{"formula": "cubic Ti-Co-Ga compound TiCo₄Ga", "sg": "F-43m", "xc": "mBEEF", "remark": "doubtful", "V/N [Å³ per atom]": 12.0}
{"formula": "monoclinic In₂Ga₂S₃Te", "sg": "Cm", "xc": "SevenNet-0+D3(BJ) (machine-learned potential)", "V/N [Å³ per atom]": 25.7}
{"formula": "TaN", "sg": "P-62m", "case": "-1.6% biaxial strain in the (0001) plane", "measured": "unstrained TaN (P-62m): volume = 11.34 Å³/atom (diffraction)", "xc": "r²SCAN", "V/N [Å³ per atom]": 11.1}
{"formula": "Fe2P-type Pd₂Ge", "xc": "r²SCAN+SOC", "V/N [Å³ per atom]": 15.0}
{"formula": "SrCN2", "sg": "C2/m", "measured": "SrCN2 (R-3m): volume = 17.12 Å³/atom (293 K, diffraction)", "xc": "LDA", "V/N [Å³ per atom]": 16.3}
{"formula": "rhombohedral titanium fluoride (TiF)", "sg": "R-3m", "case": "external pressure of 1.5 GPa", "xc": "HSE06+D3(BJ)", "V/N [Å³ per atom]": 12.2}
{"formula": "Zr2PtPdSi2", "sg": "Pmn21", "xc": "PBEsol", "V/N [Å³ per atom]": 16.1}
{"formula": "orthorhombic Ir-Cu compound IrCu₂", "sg": "Immm", "xc": "MACE-MPA-0 (machine-learned potential)", "V/N [Å³ per atom]": 12.9}
{"formula": "cubic Pd-In compound Pd₃In", "sg": "Pm-3m", "case": "uniaxial strain ∥ [110]: -0.8%", "xc": "mBEEF", "V/N [Å³ per atom]": 15.8}
{"formula": "orthorhombic Be₂Hg₂STe₃", "sg": "Pmm2", "case": "biaxially strained by -3% in the (001) plane", "xc": "HSE06", "V/N [Å³ per atom]": 25.2}
{"formula": "rhombohedral MgLa₂SiO₆", "sg": "R-3", "xc": "PBEsol", "V/N [Å³ per atom]": 10.9}
{"formula": "monoclinic HfSi₃O₈", "sg": "C2/m", "xc": "r²SCAN", "V/N [Å³ per atom]": 8.9}
{"formula": "tetragonal barium aluminum gallium telluride (Ba₂AlGa₃Te₈)", "sg": "P-42m", "xc": "PBEsol", "V/N [Å³ per atom]": 33.7}
{"formula": "Hf₂CS MAX phase", "xc": "WC", "V/N [Å³ per atom]": 14.6}
{"formula": "VW3CN3", "sg": "Amm2", "xc": "r²SCAN+SOC", "V/N [Å³ per atom]": 9.8}
{"formula": "SnSi2Ge3", "sg": "I-4m2", "case": "+1% uniaxial strain along [001]", "xc": "r²SCAN", "V/N [Å³ per atom]": 23.7}